Computed values

With HSE06@PBE, we obtain for a sheet of α-GeSe [Pnma] (1 layer) an ionization potential of 4.99 eV. Measurements on GeSe (orthorhombic (GeS-type, Pnma)) find an ionisation energy of 5.47 eV (photoemission).
Calculations on gallium-site tin (6-fold site) in Ga<sub>3</sub>Te<sub>4</sub> [I4<sub>1</sub>/amd, no. 141] (1 of 12 replaced) with DFT-PBE yield a substitution energy of 0.14 eV.
With DFT-PBEsol, we obtain for the (100) Rb<sub>2</sub>SiBrI<sub>5</sub> surface [I4mm, no. 107] (15.8 Å thin film) a calculated band gap of 0.32 eV.
With SCAN, we obtain for Zn<sub>4</sub>Te<sub>2</sub>SeS [P-42m, no. 111] a volume of 24.3 Å³ per atom.
With DFT-PBEsol, we obtain for PbSbS<sub>2</sub>Br [C2/m, no. 12] an energy of formation of -0.55 eV per atom.
With DFT-r2SCAN, we obtain for a neutral Zn vacancy in Mg2ZnO3 [P-3m1] (24-atom cell) a net spin moment of the cell of 2 μB and a largest spin moment on one atom of 0.214 μB.
Calculations on a neutral Lu interstitial in LuScFe4O8 [C2/m] (28-atom cell) with DFT-PBEsol (remark: not the ground state) yield a density of states within about 0.4 eV of the Fermi level of 0.431 states/eV per atom, a spin polarisation near the Fermi level of -46.61 %, a net spin moment of the cell of 28.98 μB and a largest spin moment on one atom of 3.375 μB.
With DFT-PBE, we obtain for Ga<sub>5</sub>InAs<sub>2</sub>PSb<sub>3</sub> [Cm, no. 8] a calculated band gap of 0.00 eV.
With DFT-PBE, we obtain for strontium-site hafnium in Ca<sub>5</sub>Sr [C2/m, no. 12] (1 of 6 replaced) a density of states within about 0.4 eV of the Fermi level of 1.291 states/eV per atom.
With HSE06@PBE, we obtain for the (11-20) Al<sub>2</sub>CO surface [P-6m2, no. 187] (5.2 Å thin film) an ionization potential of 5.39 eV.
Calculations on the (10-10) WN surface [P6<sub>3</sub>mc, no. 186] (5.0 Å thin film) with DFT-PBEsol yield a surface energy of 1.40 J/m².
With DFT-PBEsol, we obtain for a neutral cadmium monovacancy (site 4 of 4) in ZnCd<sub>2</sub>Se<sub>2</sub>Te [Cm, no. 8] (36 atoms per supercell) a calculated widest gap near the Fermi level of 0.733 eV and a calculated gap between filled and empty levels of 0.000 eV.